With r2SCAN meta-GGA, we obtain for the Mn-Co-Sn compound Mn$_{5}$CoSn$_{6}$ (space group Immm, No. 71) a density of states within about 0.4 eV of the Fermi level of 0.528 states/eV per atom, a spin polarisation near the Fermi level of -7.12 % and a largest spin moment on one atom of 2.756 μB.

Calculations on the magnesium niobium selenide Mg$_{4}$Nb$_{2}$Se$_{9}$ (space group P6$_{3}$/m, No. 176) with r2SCAN meta-GGA (remark: doubtful) yield a mean electron effective mass of 0.88 electron masses.

With CHGNet 0.3.0+D3(BJ) (machine-learned potential), we obtain for lead(II) zirconate (space group Amm2, No. 38) (under uniaxial strain of +0.75% in the [001] direction) a volume of 15 Å³ per atom. In experiments on unstrained PbZrO3 (Amm2), the volume is 14.36 Å³/atom (diffraction).

With r2SCAN meta-GGA, we obtain for the Au-In-Bi compound Au$_{3}$InBi (space group P3m1, No. 156) ((0001) in-plane biaxial strain of +3%) a volume of 24 Å³ per atom.

Calculations on WSi$_{4}$C$_{5}$ (space group R3m, No. 160) with r2SCAN meta-GGA yield a calculated band gap of 0.0 eV.

With MACE-MPA-0 (machine-learned potential), we obtain for the Mn-Pd compound MnPd$_{5}$ (space group Amm2, No. 38) (under uniaxial strain of +0.75% in the [100] direction) a volume of 16 Å³ per atom.

Calculations on Sr3Bi2O4Te2 (space group R-3m) with TASK yield a calculated band gap of 1.5 eV.

Calculations on the Ni-Cu-In compound Ni$_{2}$Cu$_{3}$In$_{5}$ (space group P3m1, No. 156) with r2SCAN meta-GGA yield a calculated band gap of 0.0 eV.

Calculations on CrCo3 (space group Pmmm) with r2SCAN meta-GGA (remark: doubtful) yield a volume of 11 Å³ per atom.

Calculations on the tantalum rhenium germanide TaReGe (space group P$\bar{6}$2m, No. 189) with HSE06 hybrid DFT yield a volume of 15 Å³ per atom.

Calculations on vanadium(IV) sulfide (space group P$\bar{6}$m2, No. 187) (at the lattice parameters of MoS$_{2}$) with rev-vdW-DF2 yield a net magnetic moment of 0.3 μB per atom.

Calculations on the Ta-W-Ir compound Ta$_{2}$W$_{2}$Ir (space group I4/mmm, No. 139) with r2SCAN meta-GGA yield a density of states within about 0.2 eV of the Fermi level of 0.701 states/eV per atom, a shear modulus (Hill average) of 76.97 GPa, a Young's modulus (Hill average) of 211.7 GPa, an elastic constant C11 of 354.4 GPa, an elastic constant C12 of 292.6 GPa and an elastic constant C13 of 206.9 GPa.

Calculations on InTa$_{2}$Se$_{2}$S$_{2}$ (space group Cm, No. 8) with PET-OMat-S (machine-learned potential) yield a formation energy of -0.9 eV per atom.

Calculations on NiGeO$_{3}$ (space group R$\bar{3}$, No. 148) (R$\bar{3}$ atomic arrangement with 62% mixed pairs) with Hartree-Fock (remark: not the ground state) yield a largest spin moment on one atom of 1.891 μB.

Calculations on Ti2WMoCo8 (space group P3m1) (+3.6% shear strain between [0001] and [1-100]) with DFT (PBEsol) yield a net magnetic moment of 0.4 μB per atom.

With PBEsol+SOC, we obtain for the samarium copper oxide SmCuO$_{2}$ (space group R$\bar{3}$m, No. 166) a net magnetic moment of 1.2 μB per atom.

Calculations on aluminium antimonide (space group R$\bar{3}$m, No. 166) (at 4 gigapascals) with TPSS yield a calculated band gap of 0.0 eV. When AlSb (phase not stated) at ambient pressure is measured, the band gap is 1.6 eV (indirect, conduction minimum at X).

Calculations on NiAs-type baria ((11$\bar{2}$0) in-plane biaxial strain of -0.8%) with GW (G0W0 from PBEsol) yield a calculated band gap of 3.7 eV. In the lab, unstrained BaO (Fm-3m) shows a band gap of 3.95 eV.

With HSE06+D3, we obtain for C$_{7}$H$_{7}$BrN$_{2}$S (space group P$\bar{1}$, No. 2) (at 2 gigapascals) a lattice constant a of 5.083 Å, a lattice constant b of 8.371 Å, a lattice constant c of 9.154 Å, a density of 2.020 g/cm³, a mean distance to the nearest neighbour of 1.188 Å and a shortest distance from Br to its first shell of neighbours of 1.881 Å. As measured, C7H7BrN2S (P-1) has a = 5.531, b = 8.532, c = 9.425 Å (single crystal, 100 K, single-crystal X-ray diffraction, on the paper's own axes).

Calculations on C$_{26}$H$_{26}$Br$_{2}$N$_{2}$S$_{3}$ (space group P$\bar{1}$, No. 2) with r2SCAN+D3(BJ) (remark: doubtful: it includes the strain energy of another functional's geometry) yield a formation energy of -0.1 eV per atom.

With M06-SX, we obtain for ordered BaAu$_{2}$SnSe$_{0.5}$S$_{2.5}$Te (space group P1, No. 1) a calculated band gap of 1.6 eV.

With DFT (PBEsol), we obtain for Nb$_{2}$Ta$_{2}$SiC$_{2}$ (space group R3m, No. 160) ((0001) in-plane biaxial strain of +1.2%) (remark: doubtful) an energy relative to the unstrained cell of 3.562 meV/atom.

With HSE06 hybrid DFT, we obtain for TiIrGe (space group P-6m2) a density of states within about 0.2 eV of the Fermi level of 0.493 states/eV per atom, a mean Fermi velocity of 5.688 10⁵ m/s, a shear modulus (Hill average) of 88.17 GPa, a Young's modulus (Hill average) of 233.3 GPa, an elastic constant C11 of 405.1 GPa and an elastic constant C12 of 238.8 GPa.

With GLLB-SC, we obtain for C$_{12}$H$_{12}$N$_{2}$Te$_{2}$ (space group P$\bar{1}$, No. 2) a calculated band gap of 2.6 eV.